crystal & space group & case & functional & remark & result & experiment \\
\hline
CsHgSb & P6$_{3}$/mmc & - & SevenNet-l3i5+D3(BJ) (machine-learned potential) & - & elastic constant C44 8.96 GPa; Poisson's ratio (Hill average) 0.290; longitudinal speed of sound in a polycrystal 2.396 km/s; transverse speed of sound in a polycrystal 1.303 km/s; elastic Debye temperature 128.2 K & - \\
PtNi3Si4 & Pm & +3% uniaxial strain along [010], other dimensions held & DFT-r2SCAN & - & calculated band gap 0.00 eV & - \\
ordered Ta$_{0.25}$Nb$_{0.75}$Co$_{3}$ & Pmm2 & -3.6% uniaxial strain along [010], other dimensions held & DFT-PBEsol & - & mean distance to the nearest neighbour 2.399 Å; shortest distance from Ta to its first shell of neighbours 2.464 Å; longest distance from Ta to its first shell of neighbours 2.560 Å & - \\
AlTaC$_{2}$ & P3m1 & - & DFT-PBEsol & - & density of states within about 0.2 eV of the Fermi level 0.129 states/eV per atom & - \\
Na$_{2}$CoGaO$_{4}$ & C2/m & +2.4% uniaxial strain along [010] & DFT-PBEsol & - & lattice constant a 10.54 Å; lattice constant b 3.010 Å; lattice constant c 5.052 Å; density 5.000 g/cm³; mean distance to the nearest neighbour 2.046 Å; shortest distance from Ga to its first shell of neighbours 1.989 Å & - \\
MnSeTe & P2$_{1}$/c & -2.4% uniaxial strain along [001] & DFT-PBEsol & - & lattice constant a 6.131 Å; lattice constant b 6.177 Å; lattice constant c 6.086 Å; density 7.553 g/cm³; mean distance to the nearest neighbour 2.455 Å; shortest distance from Te to its first shell of neighbours 2.499 Å & - \\
ordered Sn$_{0.5}$Ge$_{0.5}$O & P4/nmm & +0.8% biaxial strain in the (001) plane & LDA (VWN) & - & calculated smallest direct gap 1.879 eV & - \\
MnFe$_{2}$Ru$_{2}$Ni$_{7}$ & Pmmm & - & SCAN & - & magnetic moment 1.33 μB per atom & - \\
LaZn$_{2}$ & Imma & at 4 GPa & DFT-PBEsol & - & volume 19.5 Å³ per atom & LaZn2 (Imma) at ambient pressure: volume = 23.00 Å³/atom (diffraction) \\
ordered Ge$_{0.625}$Si$_{0.375}$ & P3m1 & at 0.5 GPa & DFT-PBEsol & - & volume 21.4 Å³ per atom & - \\
ordered Cd$_{0.5}$Zn$_{0.5}$S$_{0.5}$Se$_{0.5}$ & Pmm2 & +1.6% uniaxial strain along [001] & DFT-PBE & - & volume 24.8 Å³ per atom & - \\
MnZnC$_{2}$O$_{6}$ & R$\bar{3}$ & - & DFT-PBEsol & without LO-TO splitting & highest zone-center phonon 1401 cm⁻¹ & - \\
zincblende InP & - & - & r²SCAN+rVV10 & - & Poisson's ratio (Hill average) 0.288; Vickers hardness (empirical estimate) 5.172 GPa; longitudinal speed of sound in a polycrystal 4.923 km/s; transverse speed of sound in a polycrystal 2.685 km/s; elastic Debye temperature 303.0 K & Poisson's ratio = 0.369 (zincblende, 300 K, stress and strain within {111} plane; derived from measured elastic constants, ultrasonic wave velocity), Knoop hardness = 535 kgf/mm², or 5.25 GPa (sphalerite, H15 load), longitudinal speed of sound = 5.13 km/s, transverse speed of sound = 3.1 km/s (zincblende, 300 K), Debye temperature = 425 K \\
WMnCo$_{2}$P$_{2}$ & Pmn2$_{1}$ & +3% biaxial strain in the (100) plane & DFT-PBEsol & - & longest distance from Co to its first shell of neighbours 2.324 Å; strain normal to the (100) plane -3.352 % & - \\
fcc Pt & - & - & DFT-r2SCAN & - & volume 15.3 Å³ per atom & volume = 15.08 Å³/atom (diffraction) \\
ordered SrHf$_{0.5}$Ti$_{0.5}$O$_{3}$ & P4/mmm & at 10 GPa & RPBE & - & electron effective mass 0.63 electron masses & - \\
NbP & Pnma & +3.6% biaxial strain in the (100) plane & DFT-PBEsol & - & density of states within about 0.2 eV of the Fermi level 0.430 states/eV per atom; energy relative to the unstrained cell 35.55 meV/atom; mean in-plane stress, positive in tension 9.984 GPa & - \\
half-Heusler TiPtGe & - & -1% biaxial strain in the (111) plane & DFT-HSE06 & doubtful: it includes the strain energy of another functional's geometry & energy relative to the unstrained cell 4.808 meV/atom & - \\
SnGe4C & P3m1 & - & PET-OMat-S (machine-learned potential) & - & lowest optical phonon at the zone centre (negative if imaginary) 41.97 cm⁻¹ & - \\
ordered Ga$_{0.75}$Al$_{0.25}$As$_{0.75}$Sb$_{0.25}$ & Pm & - & PET-OMat-S (machine-learned potential) & - & volume 25.3 Å³ per atom & - \\
KLaHf$_{2}$O$_{6}$ & Fm$\bar{3}$m & - & DFT-PBEsol & - & density 7.685 g/cm³; mean distance to the nearest neighbour 2.212 Å; lattice constant a 8.170 Å; mean distance from the Hf site to its 6 nearest neighbours 2.043 Å & - \\
Bi$_{3}$Te$_{2}$Se & P3m1 & - & HSE06@PBE & doubtful: the gap is so narrow that the bands may be crossed or inverted & calculated band gap 0.05 eV & - \\
Nb$_{2}$O$_{5}$ & Cmmm & - & DFT-PBEsol & - & volume 13.7 Å³ per atom & Nb2O5 (C2/c): volume = 11.91 Å³/atom (diffraction) \\
LaYO$_{3}$ & Cm & -1% biaxial strain in the (001) plane & PET-OMat-S (machine-learned potential) & - & volume 15.3 Å³ per atom & - \\
CaCl$_{2}$ & P4$_{2}$/mnm & - & HSE06@PBE & - & calculated band gap 7.00 eV & CaCl2 (Pnnm): band gap = 10.5 eV (single crystal, XPS and quantum yield) \\
MoSe$_{2}$ & - & 2D form, +0.5% uniaxial strain in its plane, at right angles to a shortest lattice vector & DFT-PBE & - & electron affinity 3.92 eV & - \\
BaTiO2S & Pm & -0.8% uniaxial strain along [010] & DFT-PBE & - & volume 18.5 Å³ per atom & - \\
cubic ZrN & - & at 6 GPa & DFT-PBEsol & - & calculated band gap 0.00 eV & ZrN (Fm-3m) at ambient pressure: band gap = 0 eV (a metal, no gap) \\
θ-CuGa$_{2}$ & P4/mmm & +1.5% biaxial strain in the (001) plane & DFT (LDA) & - & volume 15.0 Å³ per atom & unstrained CuGa2 (P4/mmm): volume = 15.59 Å³/atom (diffraction) \\
ordered CrI$_{0.5}$Br$_{2.5}$ & - & 2D form & DFT-PBEsol & - & lattice constant a 6.324 Å; lattice constant b 11.16 Å; mean distance to the nearest neighbour 2.503 Å; height between the outermost atoms 3.034 Å; shortest distance from Cr to its first shell of neighbours 2.477 Å; longest distance from Cr to its first shell of neighbours 2.668 Å & - \\
BaCaIrO4 & I4mm & - & MACE-MPA-0 (machine-learned potential) & - & formation energy -2.00 eV per atom & - \\
PdPb$_{2}$ & I4/mcm & at 1.5 GPa & MACE-MPA-0 (machine-learned potential) & - & volume 23.8 Å³ per atom & PdPb2 (I4/mcm) at ambient pressure: volume = 22.95 Å³/atom (diffraction) \\